Hg₂Pd [P4/mmm] by LDA (remark: without LO-TO splitting) => highest zone-center phonon 192 cm⁻¹
zinc blende AlAs [F4̄3m], +1.5% biaxial strain in the (110) plane, other dimensions held by PBEsol (remark: without LO-TO splitting) => highest zone-center phonon 344 cm⁻¹; vs experimental value: unstrained AlAs (zinc blende, F-43m): highest zone-centre phonon 363 cm⁻¹ (Raman)